Simulation summary

Calculations on Y3GeN3O2 (Fmm2, No. 42) with PBEsol yield a conduction-band effective mass of 0.66 mₑ.
With PBE, we obtain for Zr4CoPt3Si4 (Pm) an average Co-site bond length (4 nearest neighbors) of 2.407 Å.
With PET-OMAD-S (machine-learned potential), we obtain for ordered In0.8Al0.2Sb (Imm2, No. 44) an average volume per atom of 33 A^3/atom.
Calculations on HfWSe2Te2 (P-6m2, No. 187) (lattice fixed to that of WMoSe2Te2) with vdW-DF-C09 yield a theoretical band gap of 0.0 eV.
Calculations on CdPbSe2 (R-3m, No. 166) with LDA yield a conduction-band effective mass of 0.19 mₑ.
With PBE+D3(BJ), we obtain for 1T-titanium ditelluride (at 2 GPa) an average volume per atom of 24 A^3/atom. As measured, TiTe2 (P-3m1) at ambient pressure has a volume of 26.76 Å³/atom (diffraction).
With PET-OMat-S (machine-learned potential), we obtain for HgAc4MgGe2 (R-3m, No. 166) a lowest zone-center optical phonon frequency (negative if imaginary) of 37.38 1/cm.
With r2SCAN+D3(BJ), we obtain for Na6CdCl8 (Fm-3m) a ΔH_f of -2.0 eV/atom.
With PBEsol, we obtain for NaV2O5 (Pmmn) (at 3 GPa) a longest V bond length in the first coordination shell of 1.964 Å and a ΔV/V of -7.719 %.
With PBE+D3(BJ), we obtain for ordered MoSe0.5Te1.5 (P3m1, No. 156) (biaxially strained by -1.5% in the (0001) plane) a theoretical minimum direct energy gap of 1.004 eV.
Calculations on ordered Hf0.5Ti0.5N (P-6m2, No. 187) ([1-100] axis strained uniaxially by -1%) with PBEsol yield a D(E) averaged from about 0.2 eV below to about 0.2 eV above E_F of 0.272 states/eV per atom, a ΔE vs. the undeformed cell of 1.701 meV atom⁻¹ and a uniaxial tensile stress (negative in compression) of -4.917 GPa.
With PBE, we obtain for NiCo3Si8 (Pmmm, No. 47) ([001] axis strained uniaxially by +2%) a D(E) averaged from about 0.4 eV below to about 0.4 eV above E_F of 0.277 states/eV per atom, a ΔE vs. the undeformed cell of 2.974 meV atom⁻¹ and a uniaxial tensile stress (negative in compression) of 3.514 GPa.
Calculations on molybdenum diphosphide (MoP2) (C2/m, No. 12) with PBE yield a D(E) averaged from about 0.2 eV below to about 0.2 eV above E_F of 0.225 states/eV per atom.
Calculations on BiCuK2Br6 (Fm-3m, No. 225) (at 2 GPa) with GLLB-SC yield a conduction-band effective mass of 0.28 mₑ.
With PBE, we obtain for InAg4 (Ccce, No. 68) an average volume per atom of 21 A^3/atom.
Calculations on YScIn2N4 (R-3m) (-1.5% uniaxial strain along [11-20]) with PBEsol yield a lowest zone-center optical phonon frequency (negative if imaginary) of 82.38 1/cm, a mean clamped-ion dielectric constant of 8.991 and a long-wavelength index of refraction (isotropic average) of 2.998.
Calculations on TaNb2N3 (Immm) (at 6 GPa) with LDA (VWN) yield a theoretical band gap of 0.0 eV.
With r2SCAN, we obtain for Al3Hf3C5 (P6_3/mmc, No. 194) (+2% biaxial strain in (10-10), no Poisson relaxation) an average nearest-neighbor distance of 2.141 Å, a shortest C–X distance (X in the first shell) of 1.930 Å and a longest C bond length in the first coordination shell of 2.384 Å.
Calculations on ordered Ga0.75Al0.25As (P-4m2, No. 115) (biaxially strained by +2% in the (001) plane) with r2SCAN+D3(BJ) yield a lowest zone-center optical phonon frequency (negative if imaginary) of 72.71 1/cm.
With PBE, we obtain for Sn3STe2 (P-3m1, No. 164) (lattice fixed to that of Pb3STe2) an average nearest-neighbor distance of 3.157 Å and an average Sn-site bond length (6 nearest neighbors) of 3.192 Å.
With SCAN, we obtain for Ti6AlSiC4 (P-6m2) a theoretical band gap of 0.0 eV.
With PBEsol, we obtain for AlNi2As (Pmc2_1, No. 26) (biaxially strained by +1% in the (100) plane) a longest Al bond length in the first coordination shell of 2.513 Å and an out-of-plane strain normal to (100) of -1.143 %.
With HSE06@PBE, we obtain for HgZn2Te3 (Imm2, No. 44) a theoretical minimum direct energy gap of 1.035 eV.
Calculations on BiAgO2 (R-3m, No. 166) with r2SCAN yield a polycrystalline shear modulus in the Voigt-Reuss-Hill approximation of 18.93 GPa, a modulus of elasticity (Hill average) of 53.39 GPa, an elastic constant C11 of 126.2 GPa, an elastic constant C12 of 63.47 GPa and an elastic constant C13 of 86.65 GPa.